Calculated properties

Q: What does HSE06 give for SnMoO2 [C2/m]?
A: The net moment is 0.00 μB/atom.

Q: What does HSE06 give for ZrNiO3 [R-3] (+1% biaxial strain in the (10-10) plane)?
A: The net moment is 0.40 μB/atom.

Q: What does r2SCAN+SOC give for Ni2PdMn [P4/mmm]?
A: The net moment is 1.37 μB/atom.

Q: What does AM05 give for MnB2 [P63/mmc]?
A: The net moment is 0.22 μB/atom.
In experiments on MnB2 (AlB2 type, P6/mmm), the saturation moment per atom is 0.0833 μB (bulk magnetic measurements).

Q: What does PBEsol+SOC give for NiAuFe [I4mm]?
A: The net moment is 1.11 μB/atom.

Task: estimate the r²SCAN result for Fe2Ir2CaSrGe4 [C222].
Answer: net moment 0.54 μB/atom

Task: estimate the LDA result for Ni2RhSc [P4/mmm] (on the lattice of ScRhPt2).
Answer: net moment 0.17 μB/atom

Task: estimate the PBEsol result for Zn2BeMnO4 [I-42m] (-1.6% uniaxial strain along [110]).
Answer: net moment 0.62 μB/atom

Task: estimate the LDA result for MnAgCuSbS4 [I-4].
Answer: net moment 0.50 μB/atom

Q: What does PBEsol give for pyrochlore V2Lu2O7 (+2.4% uniaxial strain along [110], other dimensions held)?
A: The net moment is 0.18 μB/atom.
Experiment gives unstrained V2Lu2O7 (pyrochlore, Fd-3m) a saturation moment per atom of 0.169 μB (4.2 K).

Task: estimate the LDA result for Y2Sm3Mg [P4/mmm].
Answer: net moment 3.15 μB/atom

Task: estimate the r2SCAN+rVV10 result for L12 Pd3Fe [Pm-3m].
Answer: net moment 1.10 μB/atom
Experimentally, it has a saturation moment per atom of 1.09 μB (experimental moment per formula unit).